Rb<sub>2</sub>LiFeH<sub>6</sub> in P-3m1 by HSE06 hybrid DFT => calculated minimum direct band gap 3.52 eV
K<sub>2</sub>PaTe<sub>3</sub> in C2/m by HSE06 hybrid DFT => calculated minimum direct band gap 2.58 eV
K3La2PuS6 in C2/m by HSE06 hybrid DFT => calculated minimum direct band gap 2.87 eV
Tl<sub>2</sub>MgGeSe<sub>4</sub> in I-42m by HSE06 hybrid DFT => calculated minimum direct band gap 1.03 eV, calculated SOC-corrected band gap 0.82 eV, calculated smallest direct gap including spin–orbit coupling (SOC) 0.82 eV
C<sub>14</sub>H<sub>18</sub>CuN<sub>4</sub>O<sub>14</sub> in P-1 by HSE06 hybrid DFT => calculated minimum direct band gap 4.38 eV
Rb<sub>2</sub>ThTeO<sub>6</sub> in Fm-3m by HSE06 hybrid DFT => calculated minimum direct band gap 4.85 eV, calculated SOC-corrected band gap 4.83 eV, calculated smallest direct gap including spin–orbit coupling (SOC) 4.86 eV
RbSnH<sub>3</sub> in Pnma by HSE06 hybrid DFT => calculated minimum direct band gap 3.14 eV, calculated SOC-corrected band gap 3.13 eV, calculated smallest direct gap including spin–orbit coupling (SOC) 3.13 eV
CuNi(CN)<sub>4</sub> in Cmcm by HSE06 hybrid DFT => calculated minimum direct band gap 3.86 eV [experiment: band gap 2.7 eV (powder, diffuse reflectance edge)]
K<sub>7</sub>BiO<sub>2</sub> in Cmmm by HSE06 hybrid DFT => calculated minimum direct band gap 0.28 eV, calculated SOC-corrected band gap 0.00 eV
BaIn<sub>2</sub>F<sub>8</sub> in C2/m by HSE06 hybrid DFT => calculated minimum direct band gap 6.13 eV, calculated SOC-corrected band gap 6.14 eV
Bi<sub>2</sub>S<sub>3</sub> in R-3c by r2SCAN+rVV10 => calculated minimum direct band gap 1.51 eV, calculated SOC-corrected band gap 0.65 eV [experiment: Bi2S3 (Pnma): smallest direct gap 1.7 eV (electrodeposited film); Bi2S3 (orthorhombic, Pnma): band gap 1.3 eV]
Sn<sub>2</sub>SBrCl in P2/c by r2SCAN+rVV10 => calculated minimum direct band gap 1.49 eV, calculated SOC-corrected band gap 1.02 eV
KSb<sub>4</sub>F<sub>13</sub> in I4/m by HSE06 hybrid DFT => calculated minimum direct band gap 6.12 eV, calculated SOC-corrected band gap 5.98 eV, calculated smallest direct gap including spin–orbit coupling (SOC) 6.07 eV
TlCuTiF<sub>6</sub> in P-31c by r2SCAN meta-GGA => calculated minimum direct band gap 0.63 eV, calculated SOC-corrected band gap 0.60 eV
Rb<sub>2</sub>CdGeCl<sub>6</sub> in Fm-3m by r2SCAN+rVV10 => calculated minimum direct band gap 2.94 eV
Fe4O3F5 in Pc by r2SCAN+U => calculated minimum direct band gap 1.05 eV
KIn<sub>2</sub>NpI<sub>6</sub> in R3 by HSE06 hybrid DFT => calculated minimum direct band gap 3.00 eV
InGe<sub>2</sub>TaO<sub>8</sub> in I-4m2 by HSE06 hybrid DFT => calculated minimum direct band gap 5.36 eV, calculated SOC-corrected band gap 5.25 eV, calculated smallest direct gap including spin–orbit coupling (SOC) 5.36 eV
Ba<sub>2</sub>HgO<sub>2</sub>Br<sub>2</sub> in C2/m by HSE06 hybrid DFT => calculated minimum direct band gap 5.21 eV, calculated SOC-corrected band gap 4.88 eV, calculated smallest direct gap including spin–orbit coupling (SOC) 5.14 eV
Sr<sub>3</sub>MgTa<sub>2</sub>O<sub>9</sub> in P-3m1 by HSE06 hybrid DFT => calculated minimum direct band gap 5.12 eV, calculated SOC-corrected band gap 4.80 eV, calculated smallest direct gap including spin–orbit coupling (SOC) 5.06 eV
KNa(BH4)2 in R-3m by HSE06 hybrid DFT => calculated minimum direct band gap 7.90 eV, calculated SOC-corrected band gap 7.68 eV
triclinic NpCuF₆ in P1̄ by r2SCAN+U => calculated minimum direct band gap 1.16 eV, calculated SOC-corrected band gap 0.98 eV
K<sub>3</sub>Y<sub>3</sub>ZrSe<sub>8</sub> in R-3m by HSE06 hybrid DFT => calculated minimum direct band gap 2.23 eV, calculated SOC-corrected band gap 2.07 eV, calculated smallest direct gap including spin–orbit coupling (SOC) 2.07 eV
CaSe<sub>2</sub>O<sub>5</sub> in Pbca by HSE06 hybrid DFT => calculated minimum direct band gap 4.90 eV, calculated SOC-corrected band gap 4.90 eV
TiCl<sub>3</sub> in P3<sub>1</sub> by r2SCAN+U+rVV10 => calculated minimum direct band gap 1.84 eV
Tl<sub>3</sub>La<sub>2</sub>AcS<sub>6</sub> in C2/m by HSE06 hybrid DFT => calculated minimum direct band gap 3.00 eV, calculated SOC-corrected band gap 2.64 eV, calculated smallest direct gap including spin–orbit coupling (SOC) 2.85 eV
ordered Hg<sub>0.5</sub>Zn<sub>0.5</sub>Te in R3m by HSE06 hybrid DFT => calculated minimum direct band gap 0.85 eV, calculated SOC-corrected band gap 0.54 eV, calculated smallest direct gap including spin–orbit coupling (SOC) 0.54 eV
C<sub>20</sub>H<sub>20</sub>S<sub>4</sub>Sn in I-4 by HSE06 hybrid DFT => calculated minimum direct band gap 4.65 eV, calculated SOC-corrected band gap 4.65 eV, calculated smallest direct gap including spin–orbit coupling (SOC) 4.65 eV
Na<sub>2</sub>MnS<sub>3</sub> in C2/m by HSE06 hybrid DFT => calculated minimum direct band gap 1.60 eV
RaAl<sub>2</sub>(CO<sub>3</sub>)<sub>2</sub>(OH)<sub>4</sub>·3H<sub>2</sub>O in P-1 by r2SCAN+rVV10 => calculated minimum direct band gap 5.90 eV, calculated SOC-corrected band gap 5.89 eV
La<sub>2</sub>InGaO<sub>6</sub> in P2<sub>1</sub>/c by HSE06 hybrid DFT => calculated minimum direct band gap 4.89 eV, calculated SOC-corrected band gap 4.89 eV
Li<sub>2</sub>TlPS<sub>4</sub> in I-42m by HSE06 hybrid DFT => calculated minimum direct band gap 3.18 eV, calculated SOC-corrected band gap 2.91 eV, calculated smallest direct gap including spin–orbit coupling (SOC) 3.16 eV